First-principles data

Formula  Space group  System  Functional  Remark  Volume [Å³ per atom]  experiment
GaAl2N3  No. 44  +1% (001) biaxial strain  PET-MAD-S 1.6+D3(BJ) (machine-learned potential)  -  11  -
ZrPd2  Fddd  -  PET-OMat-S (machine-learned potential)  -  17  -
rhombohedral BaTiO3  No. 160  -0.8% (11-20) biaxial strain  LDA  -  12  unstrained BaTiO3 (R3m): volume 12.83 Å³/atom (diffraction)
HfNbTiN3  No. 149  -  PBEsol  -  11  -
CdGa2  I41/amd  -  HISS  -  20  -
HfZr2  P6/mmm  -  PBEsol  -  22  -
HfTeH2  No. 160  -  PET-OMAD-S (machine-learned potential)  -  13  -
Zn  No. 166  -  r2SCAN+SOC  -  15  Zn (P63/mmc): volume 15.21 Å³/atom (diffraction)
Ru2CuAl  P4/mmm  -  LAK  -  13  -
Ba2NiTeO6  Fm-3m  -  SevenNet-l3i5 (machine-learned potential)  not the ground state  14  Ba2NiTeO6 (R-3m): volume 13.87 Å³/atom (diffraction)
TaW3Mo4  Pmmm  +1.5% biaxial strain in the (100) plane  PBEsol  -  16  -
Fe3Ge  No. 221  +1.6% (001) biaxial strain  mBEEF  -  12  unstrained Fe3Ge (P63/mmc): volume 12.21 Å³/atom (diffraction)
TiZr2V  F-43m  -  r2SCAN  doubtful  20  -
Ba4PTe2I  No. 139  -  PBEsol  -  40  -
CaYSeS  No. 160  -  optPBE-vdW  -  24  -
Ta3Cu2  No. 139  -  EAM (force field)  -  16  -